Computed values

Task: estimate the DFT (PBEsol) result for gallium(III) antimonide (GaSb) (+1% biaxial strain in the (110) plane).
Answer: G_Hill 30.20 GPa, Hill Young's modulus EH 75.02 GPa, ΔE vs. the undeformed cell 1.638 meV/atom, mean in-plane stress (negative in compression) 1.051 GPa, Hill-averaged Poisson ratio 0.242 and aggregate compressional wave velocity VP 4.018 km/s
As measured, unstrained GaSb (F-43m) has a shear modulus of 34.2 GPa (isotropic average of measured elastic constants) and a longitudinal speed of sound of 4.3 km/s. As measured, unstrained GaSb (cubic, F-43m) has a Young's modulus of 76 GPa (298 K). As measured, unstrained GaSb (sphalerite, F-43m) has a Poisson's ratio of 0.3.

Task: estimate the DFT (PBEsol) result for NaCl-type barium monoselenide (-1.5% biaxial strain in the (001) plane).
Answer: G_Hill 24.12 GPa, Hill Young's modulus EH 61.41 GPa, ΔE vs. the undeformed cell 5.943 meV/atom, mean in-plane stress (negative in compression) -1.718 GPa and Hill-averaged Poisson ratio 0.273

Task: estimate the PET-OMAD-S (machine-learned potential) result for W2AgPt (space group Pmm2).
Answer: G_Hill 97.50 GPa, Hill Young's modulus EH 260.0 GPa, Hill-averaged Poisson ratio 0.333, aggregate compressional wave velocity VP 4.647 km/s, vt (polycrystal) 2.324 km/s and Debye characteristic temperature from elastic data 311.8 K

Task: estimate the PET-OMAD-S (machine-learned potential) result for gallium monoarsenide (GaAs).
Answer: G_Hill 37.59 GPa, Hill Young's modulus EH 94.23 GPa, elastic stiffness c11 97.14 GPa, elastic stiffness c12 46.93 GPa, elastic stiffness c44 49.27 GPa and Hill-averaged Poisson ratio 0.253
In the lab, it shows a shear modulus of 46.6 GPa, a Young's modulus of 119 GPa (single crystal), a C11 of 118.1 GPa, a C12 of 53.76 GPa (300 K), a C44 of 59.4 GPa (at room temperature, on a single crystal) and a Poisson's ratio of 0.24.